{"compound": "Ni2SiO4", "space_group": "Fd-3m", "system": "Cu substituting for Si, 1 in 4", "method": "HSE06 hybrid DFT", "remark": "doubtful", "calculated widest gap near the Fermi level [eV]": 2.286, "calculated gap between filled and empty levels [eV]": 0.000, "net spin moment of the cell [μB]": 13, "largest spin moment on one atom [μB]": 1.683}
{"compound": "orthorhombic RbO₄Br", "space_group": "Pnma, orthorhombic", "method": "DD-RSH-CAM", "calculated widest gap near the Fermi level [eV]": 9.835, "calculated gap between filled and empty levels [eV]": 9.835}
{"compound": "orthorhombic ordered In₀.₆₂₅Al₀.₃₇₅As", "space_group": "P222, orthorhombic", "system": "neutral Al on the In site (Al_In) (site 4 of 4), 32 atoms/cell", "method": "DFT (PBEsol)", "calculated widest gap near the Fermi level [eV]": 0.467, "calculated gap between filled and empty levels [eV]": 0.467}
{"compound": "α-strontium metatantalate", "lab value": "band gap = 4.4 eV (powder, diffuse-reflection absorption spectroscopy)", "method": "GW (G0W0@HSE06)", "calculated widest gap near the Fermi level [eV]": 5.274, "calculated gap between filled and empty levels [eV]": 5.274}
{"compound": "cubic SrTiO3", "space_group": "Pm-3m", "system": "Ba substituting for Sr, 1 in 8", "lab value": "undoped SrTiO3 (Pm-3m): band gap = 3.2 eV (298 K)", "method": "HSE06 hybrid DFT", "calculated widest gap near the Fermi level [eV]": 3.330, "calculated gap between filled and empty levels [eV]": 3.330}
{"compound": "monoclinic GeCu₂O₄", "space_group": "C2/c, monoclinic", "system": "substitutional Au on the Cu site (Au_Cu), 1-in-8 replacement", "method": "HSE06 hybrid DFT", "remark": "doubtful: a hybrid seldom loses a moment, so this one has probably kept a false state from its start", "calculated widest gap near the Fermi level [eV]": 1.577, "calculated gap between filled and empty levels [eV]": 1.421, "net spin moment of the cell [μB]": 0.000, "largest spin moment on one atom [μB]": 0.760}
{"compound": "trigonal TiZr₂Pb₃O₉", "space_group": "P3m1, trigonal", "system": "neutral Zr vacancy (V_Zr) (site 2 of 2), 30 atoms/cell", "method": "HSE06 hybrid DFT", "remark": "doubtful: the moment doesn't fit the electron count, so bands are partly filled on this k-mesh", "calculated widest gap near the Fermi level [eV]": 1.354, "calculated gap between filled and empty levels [eV]": 0.000, "net spin moment of the cell [μB]": 3.5, "largest spin moment on one atom [μB]": 0.893}
{"compound": "monoclinic AlTlI₄", "space_group": "P2₁/c, monoclinic", "system": "neutral I vacancy (V_I) (site 2 of 4), 24 atoms/cell", "method": "r2SCAN meta-GGA", "calculated widest gap near the Fermi level [eV]": 1.580, "calculated gap between filled and empty levels [eV]": 1.580}
{"compound": "tetragonal CdCu₂GeTe₄", "space_group": "I-42m, tetragonal", "method": "HSE06 hybrid DFT", "remark": "doubtful", "calculated widest gap near the Fermi level [eV]": 0.685}
{"compound": "tetragonal Sn₂NiFeV₂", "space_group": "I-42d, tetragonal", "method": "RS-DDH", "calculated widest gap near the Fermi level [eV]": 0.515, "calculated gap between filled and empty levels [eV]": 0.515}
{"compound": "double perovskite strontium aluminum niobate", "method": "GW (G0W0@r²SCAN)", "calculated widest gap near the Fermi level [eV]": 4.915, "calculated gap between filled and empty levels [eV]": 4.915}
{"compound": "orthorhombic CuSiO₃ (copper(II) metasilicate)", "space_group": "Pmma, orthorhombic", "system": "substitutional Sb on the Cu site (Sb_Cu), 1-in-8 replacement", "lab value": "undoped CuSiO3 (dehydrated dioptase, R-3): band gap = 3.52 eV (powder, 300 K, UV-VIS reflectance)", "method": "DSH", "remark": "not the ground state; doubtful: the run may have ended in a false, metastable or unconverged electronic or spin state", "calculated widest gap near the Fermi level [eV]": 5.033, "calculated gap between filled and empty levels [eV]": 0.960}
{"compound": "scheelite-type strontium chromate(VI)", "system": "substitutional W on the Cr site (W_Cr), 1-in-4 replacement", "lab value": "undoped SrCrO4 (monazite-type, P21/c): band gap = 2.45 eV (optical absorption)", "method": "HSE06 hybrid DFT", "calculated widest gap near the Fermi level [eV]": 4.149, "calculated gap between filled and empty levels [eV]": 4.149}
{"compound": "monoclinic NiCu₂SiO₅", "space_group": "C2/m, monoclinic", "system": "neutral O vacancy (V_O) (site 1 of 4), 36 atoms/cell", "method": "HSE06 hybrid DFT", "calculated widest gap near the Fermi level [eV]": 1.998, "calculated gap between filled and empty levels [eV]": 1.998, "net spin moment of the cell [μB]": 14, "largest spin moment on one atom [μB]": 1.750}
{"compound": "triclinic Sn₅Pt₅Nb₄", "space_group": "P1, triclinic", "system": "substitutional Al on the Pt site (Al_Pt) (7-fold site), 1-in-10 replacement", "method": "DSH", "remark": "doubtful: the moment doesn't fit the electron count, so bands are partly filled on this k-mesh", "calculated widest gap near the Fermi level [eV]": 0.224, "calculated gap between filled and empty levels [eV]": 0.000, "net spin moment of the cell [μB]": 1.5, "largest spin moment on one atom [μB]": 0.567}
{"compound": "orthorhombic SrZrO₃ (strontium zirconium oxide)", "space_group": "Pnma, orthorhombic", "system": "substitutional Sc on the Sr site (Sc_Sr), 1-in-8 replacement", "method": "HSE06 hybrid DFT", "calculated widest gap near the Fermi level [eV]": 5.467, "calculated gap between filled and empty levels [eV]": 0.000}
{"compound": "CdZn5Se3Te3", "space_group": "Cm", "method": "HSE06 hybrid DFT", "calculated widest gap near the Fermi level [eV]": 1.897, "calculated gap between filled and empty levels [eV]": 1.897}
{"compound": "tetragonal MgC₂ (magnesium dicarbide)", "space_group": "P4₂/mnm, tetragonal", "method": "evGW0@r²SCAN", "calculated widest gap near the Fermi level [eV]": 4.728, "calculated gap between filled and empty levels [eV]": 4.728}
{"compound": "Cs2SnCl2At2", "space_group": "I4/mmm", "system": "Ga substituting for Sn, 1 in 5", "method": "DFT-LDA", "calculated widest gap near the Fermi level [eV]": 0.768, "calculated gap between filled and empty levels [eV]": 0.000}
{"compound": "monoclinic PbTiSr₂O₆", "space_group": "P2₁/c, monoclinic", "system": "neutral O vacancy (V_O) (site 3 of 3), 40 atoms/cell", "method": "BEEF-vdW", "calculated widest gap near the Fermi level [eV]": 1.377, "calculated gap between filled and empty levels [eV]": 1.377}
{"compound": "SrAgBiSe3", "space_group": "P21/m", "system": "Sn substituting for Bi, 1 in 4", "method": "HISS", "calculated widest gap near the Fermi level [eV]": 0.705, "calculated gap between filled and empty levels [eV]": 0.443, "net spin moment of the cell [μB]": 1, "largest spin moment on one atom [μB]": 0.209}
{"compound": "tetragonal GaInLi₂Te₄", "space_group": "I-4, tetragonal", "method": "GW (G0W0@r²SCAN)", "calculated widest gap near the Fermi level [eV]": 2.773, "calculated gap between filled and empty levels [eV]": 2.773}
{"compound": "trigonal Mn₂CaI₆", "space_group": "P-31m, trigonal", "system": "substitutional Se on the I site (Se_I), 1-in-18 replacement", "method": "DD-PBE0", "calculated widest gap near the Fermi level [eV]": 2.333, "net spin moment of the cell [μB]": 29, "largest spin moment on one atom [μB]": 4.526}
{"compound": "Ge3Si7", "space_group": "I-4m2", "system": "neutral Si vacancy (site 1 of 4), 50-atom cell", "lab value": "Si0.7Ge0.3 (alloy, amorphous): optical gap = 1.55 eV (film, hydrogenated (a-Si1-xGex:H), glow discharge)", "method": "HSE06 hybrid DFT", "calculated widest gap near the Fermi level [eV]": 0.403, "calculated gap between filled and empty levels [eV]": 0.000}